Al$_2$Ga$_5$As$_4$Sb$_3$ (space group R3m, #160) was studied in HISS, where its theoretical E$_g$ equals 0.6 eV.
Within r2SCAN, GaNiLa$_2$ (space group Amm2, #38) is found to have a theoretical E$_g$ of 0.0 eV.
CuBiSeO (space group P4/nmm, #129) (+1.5% biaxial strain in the (001) plane) was studied in r²SCAN0 (remark: doubtful), where its theoretical E$_g$ equals 2.0 eV. When unstrained CuBiSeO (P4/nmm) is measured, the band gap is 0.82 eV (powder, infrared diffuse reflectance).
TaNb2Mo2Rh (space group I4mm) (at 4 GPa) was studied in r2SCAN, where its theoretical E$_g$ equals 0.0 eV.